Calculated properties

formula; space group; case; method; result; measured
CsTlIn2I4; P2/m; +1% uniaxial strain along [010]; r2SCAN meta-GGA; "unit-cell parameter a 8.806 Å; lattice parameter b 5.140 Å; unit-cell parameter c 8.821 Å; mass density 4.748 g/cc; mean nearest-neighbour distance 3.541 Å; shortest In nearest-neighbour distance 3.472 Å"; -
L-Mg₂NF; -; under 5 GPa; r2SCAN meta-GGA; "unit-cell parameter a 4.127 Å; unit-cell parameter c 9.782 Å; mass density 3.255 g/cc; mean nearest-neighbour distance 2.092 Å; shortest N nearest-neighbour distance 2.092 Å; maximum first-shell N–neighbour separation r_max 2.100 Å"; "Mg2NF (I41/amd) at ambient pressure: a = 4.186, c = 10.042 Å (diffraction); Mg2NF (tetragonal, I41/amd) at ambient pressure: density = 3.07 g/cm³ (X-ray density, powder X-ray diffraction)"
V₂CaO₆; C2/m; -; r2SCAN meta-GGA; "unit-cell parameter a 10.14 Å; lattice parameter b 3.636 Å; unit-cell parameter c 7.133 Å; mass density 3.089 g/cc; mean nearest-neighbour distance 1.774 Å; ∠(a, c) of the conventional cell 103.4 deg"; a = 10.063, b = 3.674, c = 7.04 Å (powder, synchrotron X-ray diffraction, on the paper's own axes)
Ga₂Cu₂ScCa; P3̄m1; -; r2SCAN meta-GGA; "unit-cell parameter a 4.304 Å; unit-cell parameter c 6.907 Å; mass density 5.269 g/cc; mean nearest-neighbour distance 2.665 Å"; -
TaPt2SSe5; P3m1; -1.6% biaxial strain in the (0001) plane; r²SCAN+D3(BJ); "unit-cell parameter a 3.556 Å; unit-cell parameter c 17.45 Å; mass density 8.672 g/cc; mean nearest-neighbour distance 2.502 Å; shortest Se nearest-neighbour distance 2.473 Å; maximum first-shell Se–neighbour separation r_max 2.605 Å"; -
HfSiC2; P3m1; -; r2SCAN meta-GGA; "unit-cell parameter a 3.365 Å; unit-cell parameter c 5.339 Å; mass density 7.314 g/cc; mean nearest-neighbour distance 1.946 Å; shortest Hf nearest-neighbour distance 2.077 Å; maximum first-shell Hf–neighbour separation r_max 2.231 Å"; -
ordered Sn₀.₅Ge₀.₂₅Si₀.₂₅; P4̄m2; -; r2SCAN meta-GGA; "unit-cell parameter a 4.296 Å; unit-cell parameter c 6.052 Å; mass density 5.026 g/cc; mean nearest-neighbour distance 2.620 Å; shortest Ge nearest-neighbour distance 2.643 Å; maximum first-shell Ge–neighbour separation r_max 2.643 Å"; -
ordered Sr₀.₅Ca₀.₅YAu₂Zn₂; C2/m; (001) in-plane biaxial strain of +1.2%; r2SCAN meta-GGA; "unit-cell parameter a 17.19 Å; lattice parameter b 4.575 Å; unit-cell parameter c 7.761 Å; mass density 8.337 g/cc; mean nearest-neighbour distance 2.787 Å; shortest Zn nearest-neighbour distance 2.586 Å"; -